When chalcopyrite AGSe [I-42d, #122] is calculated with DFT (r2SCAN), the mean atomic volume is 24.8 Å³ per atom. Measurements on it find a volume of 24.26 Å³/atom (diffraction). When C49 zirconium disilicide is calculated with hybrid DFT (HSE06), the mean atomic volume is 16.6 Å³ per atom. In the lab, it shows a volume of 16.71 Å³/atom (diffraction). We ran revTPSS on B35 iron germanide (remark: in its own antiferromagnetic order) and found that its magnetic moment is 0.00 μB/atom. In the lab, FeGe (P213) shows a net moment of 0.5 μB/atom (on a bulk sample). When NbF5 [C2/m] is calculated with vdW-DF3-opt2, the E_form is -3.21 eV atom⁻¹. When it is measured, the formation enthalpy is -1814 kJ/mol, or -3.133 eV per atom (at 298 K, by fluorine combustion calorimetry).